Computed values

Compound, Space group, System, experiment, Functional, Remark, Result
TiMo₃CN, Imm2, -, -, LDA, doubtful: it includes the strain energy of another functional's geometry, formation energy per atom -0.57 eV per atom
Si₂GeSn, R3m, -, -, PET-MAD-S 1.6 (machine-learned potential), -, formation energy per atom 0.11 eV per atom
Y₂Pd₂Pb, P4/mbm, "neutral lead vacancy defect, supercell size: 30 atoms", -, r²SCAN, -, average nearest-neighbor outward relaxation at the defect site -0.011 Å; maximum atomic displacement in the host lattice 0.108 Å
In₂GaAl₂P₅, Cm, -, -, PET-OMat-S (machine-learned potential), -, G_VRH 40.41 GPa; polycrystalline Young's modulus (Hill) 101.9 GPa; Hill-averaged Poisson ratio 0.260; estimated Vickers hardness (empirical correlation) 6.102 GPa; longitudinal sound speed in the polycrystalline material 5.815 km/s; S-wave velocity of the polycrystalline material 3.310 km/s
T2-MgAl₂C₂, P3̄m1, "lead replacing aluminum, 1/12 substitution", -, r²SCAN, doubtful: it includes the strain energy of another functional's geometry, substitution energy 6.02 eV
SrCu₂O₃ (100) surface, Pmmn, 4.0 Å slab, -, GGA-PBE, -, mean distance to the closest neighbouring atom 1.950 Å; slab thickness d between the centres of the outermost atoms 2.296 Å; minimum atomic pair distance r_min 1.839 Å
MgAl (112̄0) surface, R3̄m, 9.1 Å slab, -, EAM (force field), -, surface energy per unit area 0.71 J/m^2
hexagonal tungsten bronze-type AlF₃, -, "lead replacing aluminum (site 1 of 2), 1/6 substitution", -, PBEsol+D3(BJ), -, net μ_spin per cell 0.998 μB; largest local spin magnetic moment μ_spin 0.328 μB
TiIrSi₂ (001) surface, P2₁/m, 12.0 Å slab, -, r²SCAN, -, DOS within ~0.2 eV of E_F 0.504 states/eV per atom
α-GeSe, Pnma, "2D sheet, layer count 2", "GeSe (Pnma): band gap 1.26 eV (nanostructure, 4 layers, diffuse reflectance)", r²SCAN, -, computed bandgap energy 1.22 eV
NaGdO₂, I4₁/amd, -, -, GGA-PBE, -, net magnetic moment μ 1.75 μ_B/atom
Ni₃Al₄ (001) surface, C2/m, 13.7 Å slab, -, GGA-PBE, -, DOS within ~0.2 eV of E_F 0.516 states/eV per atom
FeTi₂S₄ (110) surface, C2/m, 9.5 Å slab, -, LDA, doubtful, workfunction 5.02 eV
Ni2B, I4/mcm, "(101) surface, 6.4 Å film", -, vdW-DF-cx, -, workfunction 5.04 eV
SnGe₆Si, P3m1, -, -, GGA-PBE, -, DOS within ~0.4 eV of E_F 0.080 states/eV per atom
C11b WSi₂ (110) surface, -, 6.8 Å slab, WSi2 (I4/mmm): work function 4.7 eV (300 K), LDA, -, workfunction 4.45 eV
YPbPS, P4/mmm, -, -, PET-OMat-S (machine-learned potential), -, average volume per atom 24.6 Å3/atom
ZrCoH₃ (100) surface, Cmcm, 7.1 Å slab, -, CHGNet 0.3.0 (machine-learned potential), -, surface energy per unit area 0.72 J/m^2
Al₃Ga₂N₅, R3̄m, -, -, GGA-PBEsol, -, lattice constant a 2.911 Å; lattice parameter c 35.70 Å
Mg₃ZnSe₂S₂, Cm, -, -, r²SCAN, -, average distance from Se to its 4 nearest neighbors 2.523 Å; average distance from S to its 4 nearest neighbors 2.442 Å
P-AuBr, -, "2D sheet, layer count 2", -, r2SCAN+D3(BJ), -, electron affinity (EA) 3.45 eV
TiNbRu₂, Fm3̄m, "silver replacing ruthenium, 1/16 substitution", -, LDA, doubtful, DOS within ~0.4 eV of E_F 0.857 states/eV per atom
α-Si₃N₄, -, "oxygen replacing nitrogen (site 4 of 4), 1/16 substitution", -, r²SCAN, doubtful: it includes the strain energy of another functional's geometry, substitution energy 1.74 eV
MgZnO₂, Cmmm, "neutral interstitial magnesium, supercell size: 32 atoms, reference: pure elements", -, r²SCAN, doubtful: it includes the strain energy of another functional's geometry, formation energy E_f 0.88 eV